Computed values

compound  symmetry  system  theory  remark  result  observed
hexagonal Co₆MoW  P6̄m2, #187  +2% [0001] uniaxial strain  DFT (PBE)  -  atomic volume 12 Å³ per atom  -
cubic AlLi₂Ru  F4̄3m, #216  -  DFT (PBE)  -  calculated VBM–CBM gap 0.0 eV  -
Pd2Ni6Ge7Si  Pm  -  SevenNet-0 (machine-learned potential)  -  lowest ω_opt(Γ) (< 0 if imaginary) 38.16 cm^-1  -
alpha-OSn  -  -  DFT-LDA  -  atomic volume 17 Å³ per atom  volume = 17.48 Å³/atom (diffraction)
tetragonal NbO₆RuSr₂  I4/m, #87  +2.25% equibiaxial strain in (001)  DFT (PBE)  -  magnetic moment 0.1 μB per atom  -
monoclinic GeN₈Si₅  Pm, #6  (001) plane strained biaxially by +1.5%, remaining dimensions unchanged  DFT (PBE)  -  electron effective mass m* 0.44 m_0  -
rhombohedral CdInO₄Sc  R3m, #160  -  DFT-LDA  -  formation energy -2.3 eV per atom  -
cubic C₄SiSn₃  P4̄3m, #215  -  r2SCAN meta-GGA  -  formation energy 0.5 eV per atom  -
cubic Pt  Fm3̄m, #225  at 10 GPa  GFN1-xTB (tight binding)  -  atomic volume 17 Å³ per atom  Pt (Fm-3m) at ambient pressure: volume = 15.09 Å³/atom (diffraction)
tetragonal AlBN₂  P4̄m2, #115  -  DFT-LDA  -  lowest ω_opt(Γ) (< 0 if imaginary) 435.5 cm^-1  -
orthorhombic HfO₄Zr  Cmmm, #65  applied [100]–[010] shear of +2.25%  SevenNet-l3i5+D3(BJ) (machine-learned potential)  without LO-TO splitting  maximum zone-center phonon frequency (no LO-TO splitting) 775 cm^-1  -
Be2Cr  Fd-3m  at 9 GPa  RPBE  -  atomic volume 9 Å³ per atom  -
orthorhombic MoS₈W₃  Imm2, #44  -2% [100] uniaxial strain  GFN1-xTB (tight binding)  -  hole effective mass (harmonic mean over directions) 1.044 m_0  -
tetragonal NiSb₂Tl  P4̄m2, #115  -  revPBE  -  formation energy 0.1 eV per atom  -
Ba3HfSn2O9  P4/mmm  on the lattice of Ba3HfTi2O9  DFT (PBE)  -  electron effective mass m* 0.27 m_0  -
tetragonal MoRu  P4/mmm, #123  -  DFT (PBEsol)  -  atomic volume 14 Å³ per atom  -
w-AlN  -  -  GLLB-SC  -  calculated VBM–CBM gap 6.2 eV  band gap = 6.2 eV (adamantine, 300 K)
trigonal Al₃Ga₂N₆Sc  P3m1, #156  -  PET-OMat-S (machine-learned potential)  -  lowest ω_opt(Γ) (< 0 if imaginary) 77.94 cm^-1  -
rhombohedral Li₂NbS₆Ta  R3, #146  -2% equibiaxial strain in (0001)  RPBE  -  calculated VBM–CBM gap 0.8 eV  -
rhombohedral AlInO₆Sc₂  R3, #146  ordered, space group R3, 100% unlike pairs  DFT-LDA  -  relative energy taking the R3 atomic ordering with 46% unlike-species pairs as zero 9.776 meV/atom  -
chalcopyrite P₂SiZn  I4̄2d, #122  -  WC  -  hole effective mass (harmonic mean over directions) 0.262 m_0  hole mass = 0.4 m_e (300 K, Hall effect)
tetragonal perovskite O₃PbTi  -  -2% equibiaxial strain in (001)  r2SCANh  -  calculated lowest direct bandgap 3.758 eV  -
TbAs  Fm-3m  -0.75% biaxial strain in the (001) plane  DFT (PBEsol)  -  magnetic moment 3.0 μB per atom  -
Ag2SiO3  Cmcm  -  MACE-MPA-0 (machine-learned potential)  without LO-TO splitting  maximum zone-center phonon frequency (no LO-TO splitting) 1006 cm^-1  -
trigonal SSeSi  P3m1, #156  -  PET-OMat-S+D3(BJ) (machine-learned potential)  -  elastic tensor component C44 9.65 GPa  -
alpha-Ca  -  -  DFT (PBE)  -  atomic volume 42 Å³ per atom  volume = 43.34 Å³/atom (diffraction)
HfZrSi2O8  I-4  +1% uniaxial strain along [001]  DFT (PBEsol)  -  atomic volume 10 Å³ per atom  -
BC8 C  -  -  rSCAN  -  calculated VBM–CBM gap 2.7 eV  C (diamond, Fd-3m): band gap = 5.45 eV (298 K)
Hf2ZrMoC4  C2/m  -  vdW-DF-C09  -  density of states within about 0.2 eV of the Fermi energy 0.359 states/eV per atom  -
monoclinic BaC₂  C2/c, #15  -  GW (G0W0 from PBE)  -  calculated VBM–CBM gap 3.9 eV  -
tetragonal AlNbO₆Sr₂  P4/mmm, #123  -3% equibiaxial strain in (100)  rSCAN  -  atomic volume 12 Å³ per atom  -
monoclinic BeTe₄Zn₃  Cm, #8  +3% strain along [001], no Poisson relaxation  MACE-MPA-0 (machine-learned potential)  -  E(ε) − E(0) 6.597 meV/atom; σ_uniaxial (tensile > 0) 2.455 GPa  -